Formula, Symmetry, Method, Average volume per atom [Å³ per atom], experiment
calcite-type AlBO3, R-3c, r2SCAN+rVV10, 7.9, volume 7.91 Å³/atom (diffraction)
La3Ge7, "Cmmm, orthorhombic", DFT-r2SCAN, 23.6, -
ScAu4In, "F-43m, cubic", DFT-r2SCAN, 19.5, -
CaOsSi2, "P21/m, monoclinic", DFT-r2SCAN, 18.2, -
LaPt4Ge12, Im-3, DFT-r2SCAN, 19.1, -
Cu2HgGeTe3Se, "Cm, monoclinic", r2SCAN+rVV10, 26.8, -
CsRb2Ho(PO4)2, "P-3m1, trigonal", DFT-r2SCAN, 16.5, -
ternary skutterudite Ge3Ir2S3, "R-3, rhombohedral", r2SCAN+rVV10, 17.9, -
SrCa2Mg, "Cmcm, orthorhombic", DFT-r2SCAN, 41.5, -
Li2Ti6O13, "C2/m, monoclinic", r2SCANh, 12.3, volume 12.32 Å³/atom (diffraction)
MgScAlO4, "P2/m, monoclinic", DFT-r2SCAN, 10.7, -
CaCr2O6, "C2/m, monoclinic", r2SCAN+U, 11.7, -